First-principles data

MACE-MPA-0 (machine-learned potential) gives tetragonal VS in No. 109 an elastic stiffness constant C$_{44}$ of 83.07 GPa, a Poisson's ratio from the Hill-averaged bulk and shear moduli of 0.266, a longitudinal wave velocity of the polycrystalline aggregate of 7.275 km/s, a v$_{t}$ (polycrystal) of 4.105 km/s and a Θ$_{D}$ (elastic) of 578.3 K. rMS-RPBEl predicts that tetragonal K$_{2}$CaBr$_{4}$ in No. 139 has an electron band mass of 0.44 m₀. HSE06 hybrid DFT gives rhombohedral NaScO$_{2}$ in No. 166 an electron band mass of 0.53 m₀. MACE-MPA-0 (machine-learned potential) predicts that MgCdMn4S2Se4 in P1 (remark: not the ground state) has a ΔH$_{f}$ of -0.63 eV/atom. DFT (PBEsol) predicts that tetragonal VTl$_{2}$F$_{4}$ in No. 139 (-2% (110) biaxial strain) has a near-Fermi-level density of states (DOS, window half-width ≈ 0.2 eV) of 0.461 states/eV per atom, a spin polarisation in the vicinity of the Fermi level of 74.63 %, a maximum spin magnetic moment on a single atom of 1.945 Bohr magnetons, a strain-induced change in total energy of 2.682 meV per atom and a half-trace of the in-plane stress tensor (compression negative) of -1.265 GPa. HSE06 hybrid DFT predicts that In5AlP4As2 in P3m1 (+3% biaxial strain in the (11-20) plane) has a calculated lowest direct band-gap energy E$_{dir}$ of 0.516 eV, a strain-induced change in total energy of 19.13 meV per atom and a half-trace of the in-plane stress tensor (compression negative) of 3.865 GPa. r2SCAN+rVV10 predicts that tetragonal FeSi$_{5}$ in No. 140 (-1% (001) biaxial strain) has a near-Fermi-level density of states (DOS, window half-width ≈ 0.4 eV) of 0.449 states/eV per atom, a strain-induced change in total energy of 2.675 meV per atom and a half-trace of the in-plane stress tensor (compression negative) of -3.466 GPa. DFT-LDA predicts that tetragonal TiPdAu in No. 107 (under uniaxial strain of -2% in the [110] direction) has a calculated bandgap of 0.00 eV. PET-OMAD-S (machine-learned potential) gives tetragonal Hf$_{3}$ZrO$_{8}$ in No. 121 (+2% (001) biaxial strain) an atomic volume of 11.3 Å³/atom. rVV10 gives triclinic C$_{8}$H$_{10}$N$_{2}$Se$_{6}$ in No. 1 a bulk modulus B$_{0}$ of 16 GPa. DFT (PBEsol) predicts that trigonal Ta$_{2}$Re$_{2}$STe$_{7}$ in No. 156 has a near-Fermi-level density of states (DOS, window half-width ≈ 0.4 eV) of 0.750 states/eV per atom, a spin polarisation in the vicinity of the Fermi level of 4.84 % and a maximum spin magnetic moment on a single atom of 0.343 Bohr magnetons. HSE06+D3(BJ) predicts that monoclinic AgSe$_{2}$O$_{5}$ in No. 15 (under biaxial strain of -4.5% in the (001) plane, other dimensions fixed) has a calculated bandgap of 0.00 eV. DFT (PBEsol) gives ScPt2Hg in P4/mmm a near-Fermi-level density of states (DOS, window half-width ≈ 0.2 eV) of 0.504 states/eV per atom and a Fermi velocity averaged over the Fermi surface of 4.834 10⁵ m/s. N12 gives monoclinic Pb$_{2}$BeSnTe$_{4}$ in No. 10 a ΔH$_{f}$ of -0.10 eV/atom. HSE06 hybrid DFT gives cubic La$_{6}$InSe$_{8}$ in No. 225 a bulk modulus B$_{0}$ of 61 GPa. RS-DDH+SOC gives Al5GaSb5As in P1 a calculated lowest direct band-gap energy E$_{dir}$ of 1.340 eV. r2SCAN meta-GGA predicts that trigonal PbHg$_{5}$S$_{4}$Se$_{2}$ in No. 156 has a calculated bandgap of 0.00 eV. PET-OMat-S (machine-learned potential) gives rhombohedral TiRhCoPb in No. 160 an atomic volume of 16.0 Å³/atom. TASK predicts that rhombohedral Na$_{4}$CdAs$_{2}$ in No. 166 has an electron band mass of 0.26 m₀. DFT (PBEsol) predicts that brannerite CdV$_{2}$O$_{6}$ has a lowest zone-centre optic mode frequency (negative when imaginary) of 111.8 cm⁻¹, an orientationally averaged electronic relative permittivity ε$_{r}$,∞ of 6.196 and a mean long-wavelength refractive index of 2.489. DFT (PBEsol) gives orthorhombic Nb$_{4}$CN$_{3}$ in No. 65 a ΔH$_{f}$ of -1.08 eV/atom. PBEsol+SOC gives γ-MnS (remark: not the ground state) a near-Fermi-level density of states (DOS, window half-width ≈ 0.2 eV) of 0.478 states/eV per atom, a maximum spin magnetic moment on a single atom of 4.279 Bohr magnetons and a largest single-atom μ$_{orb}$ (magnitude) of 0.004 Bohr magnetons. Measurements on it find an ordered moment of 5 μB (wurtzite, for Mn). DFT (PBEsol) gives orthorhombic V$_{2}$TaNbO$_{8}$ in No. 30 (under 12 GPa) (remark: doubtful: differences from other cells or methods may come from unequal k-meshes, smearings or other settings) a maximum spin magnetic moment on a single atom of 1.238 Bohr magnetons. SevenNet-0 (machine-learned potential) predicts that orthorhombic KO$_{2}$Cl in No. 63 has a bulk modulus B$_{0}$ of 12 GPa. r2SCAN meta-GGA gives tetragonal Mg$_{3}$WPd$_{12}$ in No. 123 (under 3 GPa) a calculated bandgap of 0.00 eV. vdW-DF predicts that orthorhombic BaBiCuS$_{3}$ in No. 63 (remark: doubtful: it includes the strain energy of another functional's geometry) has a ΔH$_{f}$ of -1.09 eV/atom. SevenNet-0 (machine-learned potential) gives orthorhombic LaMnSi$_{2}$ in No. 63 an atomic volume of 18.6 Å³/atom. When it is measured, the volume is 18.86 Å³/atom (293 K, diffraction). DFT (PBEsol) gives cubic La$_{3}$Cu$_{3}$Sb$_{4}$ in No. 220 (under biaxial strain of +1.5% in the (110) plane, other dimensions fixed) a median energy of optical transitions of 2.037 eV, a strain-induced change in total energy of 6.015 meV per atom and a half-trace of the in-plane stress tensor (compression negative) of 2.718 GPa. HSE06 hybrid DFT predicts that tetragonal CuScTe$_{2}$ in No. 122 (remark: doubtful: it includes the strain energy of another functional's geometry) has a ΔH$_{f}$ of -0.82 eV/atom. SevenNet-0 (machine-learned potential) predicts that monoclinic Rb$_{2}$MgZn$_{2}$S$_{4}$ in No. 12 has a ΔH$_{f}$ of -1.09 eV/atom. HSE06 hybrid DFT gives hexagonal Bi$_{2}$Si$_{3}$O$_{9}$ in No. 176 a calculated bandgap of 5.04 eV. bond-order (force field) gives hexagonal ZnTe in No. 186 (-1% (0001) biaxial strain) an atomic volume of 27.1 Å³/atom. Measurements on unstrained ZnTe (F-43m) find a volume of 28.08 Å³/atom (diffraction).